Computed values

Compound; Space group; Case; Theory; Result; experimental value
Cd4SnSiO8; F-43m; -; MACE-MPA-0 (machine-learned potential); ΔH_f -1.61 eV per atom; -
CaSrRu2O6; Fm-3m; -; vdW-DF-cx; "density of states within about 0.2 eV of the Fermi energy 0.529 states/eV per atom; degree of spin polarisation around E_F 8.49 %; largest on-site spin moment 1.058 Bohr magnetons"; -
Zn3P2O8; C2/c; -2.4% uniaxial strain along [001]; GGA-PBE; cell volume per atom 13.6 Å³ per atom; unstrained Zn3P2O8 (C2/c): volume 12.80 Å³/atom (diffraction)
zinc tin arsenide (ZnSnAs2); R3m; -; SevenNet-l3i5 (machine-learned potential); θ_D from the mean sound velocity 202.4 K; ZnSnAs2 (I-42d): Debye temperature 271 K (from data near 4 K, thermal conductivity)
strontium hydride (SrH2); Fm-3m; -; GW (G₀W₀@LDA); theoretical energy gap 2.65 eV; -
4H-silicon carbide; -; -; GGA-PBEsol; softest optical mode frequency at q = 0 (negative if unstable) 189.9 cm^-1; -
wurtzite CdO; P63mc; -; GGA-PBEsol; cell volume per atom 16.0 Å³ per atom; CdO (Fm-3m): volume 12.94 Å³/atom (diffraction)
Ba3HfTi2O9; Amm2; +1% uniaxial strain along [001]; rSCAN; electron effective mass 0.96 m_e; -
Ga4Cl7; R-3m; -; r²SCAN; reciprocal of the direction-averaged inverse hole effective mass 2.744 m_e; -
ordered In0.6Ga0.4As; R3m; -; r²SCAN; ΔH_f -0.39 eV per atom; -
LaScO3; P3m1; -; r²SCAN+rVV10; cell volume per atom 13.7 Å³ per atom; LaScO3 (Pnma): volume 13.31 Å³/atom (diffraction)
CsCl-type iron rhodium; -; -1.5% biaxial strain in the (001) plane; GGA-PBEsol; "density 10.22 g/cm³; ⟨d_NN⟩ 2.560 Å; smallest first-neighbour distance of rhodium 2.560 Å; maximum distance from Rh to its first-shell neighbors 2.560 Å; strain perpendicular to the (001) plane 2.103 %"; -